Computed values

When a layer of GaIn3AsSb3 on +0.9%-strained InAs, starting with the cation plane is calculated with GGA-PBEsol, the absolute value of the barrier strain is 2.64 %.
We ran PBEsol on Si: the Si(001) surface with 2 Cl and 1 Si added, structure 3675d6 and found that its E − E_start is 1.11 eV.
We ran r²SCAN+rVV10 on the (001) surface of La3Ni4Ge2Si2 in I4/mmm (no spin) and found that its electron work function is 2.52 eV.
We ran an optimally tuned hybrid with spin-orbit coupling on RbBr2F in P-6m2 and found that its calculated E_gap is 5.01 eV.
When a (0001)-oriented surface of hexagonal Ti4Sn3C2 (titanium tin carbide) in P-6m2 is calculated with PET-MAD, the ETS for H2 dissociation (relaxed and evaluated with an ML potential) is 1.00 eV, the machine learning force field (MLFF) energy of nondissociative H2 adsorption at MLFF-relaxed geometries is -0.14 eV and the MLIP energy of adjacent coadsorbed H2 fragments (MLIP-relaxed structures) is 0.28 eV.
When Si3As2I3 in P312 is calculated with HSE06+D3, the calculated E_gap is 2.00 eV.
When ZrSb in P213 is calculated with r²SCAN, the average volume per atom is 22.8 Å³/atom.
We ran r²SCAN+rVV10 on monoclinic KAgBr2 (potassium silver bromide) in P2/m and found that its average volume per atom is 32.5 Å³/atom.
When a (0001)-oriented surface of rhombohedral Ba2Pt intermetallic in R-3m is calculated with GGA-PBE, the electron work function is 2.41 eV.
We ran HSE (33% exact exchange) defect energies in mass action on SnSe (dopant: Na, doping density: 10^19.7/cm³, growth: 700 °C at anion share 0.9) and found that its common logarithm of the number of holes per cubic centimeter is 19.90, its log₁₀ of the concentration of compensating charges in cm⁻³ is 16.82, its log₁₀(solubility/cm⁻³) is 20.09 and its supersaturation Δμ is -0.129 eV.
We ran r²SCAN+U on rhombohedral SrLaNi2O6 (strontium lanthanum nickel oxide) in R32 and found that its largest atom-resolved magnetic moment is 1.04 Bohr magnetons, its net magnetization is 0.10 T, its Fermi-level spin polarization magnitude is 100 % and its energy change from FM to the most stable non-FM ordering is 87 meV per magnetic atom.
We ran DD-r²SCANH on monoclinic Ca1 O9 P2 S1 in P21 and found that its calculated E_gap is 10.10 eV.
We ran GGA-PBEsol on a recoiling aluminum atom in +2%-strained GaAs and found that its FP formation energy is 3.99 eV.
When BaCaSiS4 in Pnma is calculated with an estimate of Eu²⁺'s light (r²SCAN+U ΔSCF and a learned potential's force constants), the estimated energy difference between the Eu(II) absorption and emission maxima is 0.36 eV and the predicted full width at half maximum of Eu²⁺ emission at 300 K is 233 meV.
When a crystal of WSe2 with niobium doping of 10^19.5 per cm³, thermally annealed at 425 °C following 1000 °C growth at anion share 0.3 under hydrogen at 10^−3.5 bar is calculated with HSE06 defect energies with mass action (remark: in holes, at the solubility limit), the log10 doping limit (cm⁻³) is 20.96.
When a (001)-oriented surface of tetragonal YVSi (yttrium vanadium silicide) in P4/nmm is calculated with r²SCAN, the electron work function is 2.68 eV.
When Ca2Al6O11 in P42/mnm is calculated with DD-r²SCANH, the Eg^dir − Eg (DD-r2SCANH) is 0.00 eV.
We ran r²SCAN on the (100) surface of Rh7Si6Te8 in P21/c and found that its O adsorption energy (r2SCAN) is 0.38 eV, its r2SCAN-calculated adsorption energy E_ads for CO is -1.32 eV and its difference in adsorption energy (O minus CO) at the r2SCAN level is 1.70 eV.
When cubic ZrZn intermetallic in Pm-3m (face: (1 0 0)) is calculated with r²SCAN+rVV10, the relative area of the {100} form in the equilibrium morphology is 4 %.
We ran PBE on anion-initiated MgCdTe2 on In2AsSb under +0% strain (remark: positive if it keeps its carrier in the second material) and found that its valence-band offset ΔEv is 0.409 eV and its ΔEc is 1.54 eV.
When KErS2 in R-3m is calculated with r²SCAN (remark: 4f moments left out), the total magnetic moment per atom is 0.00 μB per atom.
When a (0001)-oriented surface of hexagonal CuGa intermetallic in P6/mmm is calculated with RPBE (remark: relaxed again to a volume 8% larger than its try's), the DFT (RPBE) adsorption energy for H* is 0.13 eV.
We ran r²SCAN+U, at the ground state's structure on orthorhombic RbY2F7 (rubidium yttrium fluoride) in Cmmm and found that its estimated depth of the Eu²⁺ 5d level below the conduction band minimum is 1.18 eV.
When a (10-10)-oriented surface of hexagonal LaPd2Ga3 intermetallic in P6/mmm is calculated with learned potential, on a structure that it relaxed and DFT didn't, the MLIP adsorption energy E_ads of C at the MLIP-relaxed geometry is 2.69 eV, the adsorption energy E_ads of CH3 (structure optimized and energy computed with a machine-learning interatomic potential) is 0.43 eV and the adsorption energy difference E_ads(C) − E_ads(CH3) from MLIP relaxations is 2.26 eV.